Crystal, Space group, System, Method, Remark, Volume [Å³ per atom], measured
Sb2Se3S, Cm, -, HSE06+D3, -, 26.8, -
Mg2GeSiO6, Cc, uniaxial [001] strain of +2.4%, rigid-ion Morse (force field), doubtful: this method may have relaxed the cell to another structure than the given one, 11.8, -
NbCuO3, P2_1/c, (001)-plane biaxial strain: +2%, PBEsol, -, 11.1, unstrained NbCuO3 (C2/m): volume = 13.54 Å³/atom (diffraction)
SnTi2, P6_3/mmc, (10-10)-plane biaxial strain: -2.4%, N12, -, 17.1, unstrained SnTi2 (P63/mmc): volume = 17.81 Å³/atom (diffraction)
In4BNP4, R3m, -1.2% uniaxial strain along [0001], N12, -, 20.1, -
ZrS2Br2, C2/m, -, rev-vdW-DF2, -, 26.3, -
Nb5TaAs6, Amm2, -, PET-OMat-S (machine-learned potential), -, 17.8, -
sulfur(VI) oxide, P2_1/c, uniaxial [001] strain of -2%, SevenNet-0+D3(BJ) (machine-learned potential), -, 13.3, unstrained SO3 (P21/c): volume = 13.78 Å³/atom (diffraction)
Al2Ga5P3Sb4, R3m, -, MACE-MPA-0 (machine-learned potential), -, 25.7, -
PbNi6Ti, P4/mmm, -, WC, -, 12.3, -
C8H12N4, P-1, uniaxial [001] strain of +1.2%, r2SCAN+D3(BJ), -, 9.3, "unstrained C8H12N4 (P-1): volume = 9.86 Å³/atom (183 K, diffraction)"
VMoNi8, P4/m, -0.8% uniaxial strain along [100], PBEsol, -, 10.9, -